First-principles data

| Formula | Symmetry | System | Theory | Remark | Volume [Å^3/atom] | experiment |
|---|---|---|---|---|---|---|
| VMnAl2 | P4/mmm | +3% biaxial strain in the (001) plane | LDA | - | 13.0 | - |
| tricalcium tungstate | No. 14 | - | r2SCAN | - | 13.0 | volume 12.91 Å³/atom (diffraction) |
| Nb5WMo4 | No. 123 | - | r2SCAN | - | 16.7 | - |
| CoMoAs2 | No. 194 | - | r2SCAN-L | - | 15.1 | - |
| HfTa3Nb4 | No. 123 | - | PET-OMat-S (machine-learned potential) | - | 18.7 | - |
| iron antimonate | No. 109 | +1.2% (001) biaxial strain | r2SCAN | - | 11.2 | - |
| La2Al2Pb3Ge | No. 156 | uniaxial [11-20] strain of -1.6% | HSE06 | - | 28.2 | - |
| Pd5Au | No. 12 | - | EAM (force field) | - | 15.1 | - |
| cobalt metastannate | No. 148 | uniaxial [0001] strain of -2% | PBEsol | - | 11.1 | - |
| Pd2NiSn | No. 129 | - | PBEsol | - | 14.6 | - |
| carbon dioxide | No. 205 | uniaxial [110] strain of +3% | PET-OMat-S+D3(BJ) (machine-learned potential) | - | 15.5 | unstrained CO2 (Pa-3): volume 14.82 Å³/atom (150 K, diffraction) |
| WMo2 | No. 2 | at a pressure of 15 GPa | PET-OMAD-S (machine-learned potential) | - | 14.7 | - |
| AgAuZnSiTe4 | No. 82 | - | r2SCAN | - | 29.5 | - |
| Al4Te3O3 | No. 8 | - | PBEsol | - | 21.4 | - |
| PbSrBiSbO6 | No. 216 | - | MS-PBEl | - | 15.6 | - |
| InSbF6 | C2/m | -1.5% uniaxial strain along [100] | PBEsol | - | 17.8 | - |
| KPH | No. 1 | uniaxial [100] strain of +3% | PET-OMat-S (machine-learned potential) | - | 26.7 | - |
| Ga5N4P | R3m | - | r2SCAN | - | 13.0 | - |
| Ti2Ni4CdGa | No. 123 | - | AM05 | - | 13.0 | - |
| Zr3TiSe8 | No. 65 | uniaxial [010] strain of -1.5% | HSE06 | - | 25.3 | - |
| potassium hexachlorocadmate | No. 167 | -1.5% (0001) biaxial strain | HSE06 | - | 29.0 | unstrained K4CdCl6 (R-3c): volume 27.64 Å³/atom (diffraction) |
| TaSb | No. 198 | - | PBEsol | - | 19.5 | - |
| Eu4La4Sb3As | No. 38 | - | PBEsol | - | 30.3 | - |
| Fe2PdMn6 | No. 12 | -0.8% (001) biaxial strain | PBEsol | not the ground state; doubtful | 10.9 | - |
| OsBi6O12 | No. 148 | at a pressure of 8 GPa | PBEsol | - | 13.9 | - |
| Ge5Se2I6 | No. 12 | - | r2SCAN+rVV10 | - | 31.2 | - |
| Be2CdSe3 | No. 9 | - | PET-OMAD-S+D3(BJ) (machine-learned potential) | - | 19.3 | - |
| C3H9ClPb | P21/m | at 4 GPa | HSE06+D3 | - | 9.3 | - |
| LaTiCu2Ni2 | No. 164 | - | PET-OMat-S (machine-learned potential) | - | 16.6 | - |
| Cd5BeS3Te3 | No. 8 | -1.2% (001) biaxial strain | PBEsol | - | 26.5 | - |
| Na2TaVS4 | No. 189 | - | HSE06 | - | 16.8 | - |
| Cu2MnGeSe4 | No. 31 | - | MACE-MPA-0 (machine-learned potential) | - | 22.9 | - |